crystal; space group; system; method; result; measured
zinc-blende MnTe; -; (110) face; DFT (r2SCAN); valence band maximum below the vacuum level 5.8 eV; MnTe (P63mc): ionisation energy 5 eV (film, UPS work function plus XPS valence-band maximum)
MnNbOF5·4H2O; P21; -; r2SCAN+rVV10; "modulus of rigidity 16 GPa; Young's modulus 38 GPa"; -
(ClOF2)(AsF6); Pna21; -; diffusion Monte Carlo on cohesion (with LDA's fixed nodes); DMC atomization energy per atom 2.75 eV per atom; -
ordered Mg0.75Zn0.25S; Pmn21; -; DFT (r2SCAN); "mass density 2.53 g/cm^3; formation energy with respect to competing phases 26 meV per atom; atomisation energy per atom 3.78 eV per atom"; -
Na5ReO6; C2/m; -; DFT (r2SCAN); K_0 65 GPa; -
orthorhombic Bi2SiO5; Cmc21; (010) face; DFT (r2SCAN); surface energy γ 0.7 J/m^2; -
ZnTe; F-43m; -; r2SCAN+rVV10; "modulus of rigidity 25.2 GPa; Young's modulus 65.1 GPa"; shear modulus 23.4 GPa, Young's modulus 61.1 GPa
Y2OS2; C2/m; -; DFT (r2SCAN); K_0 67 GPa; -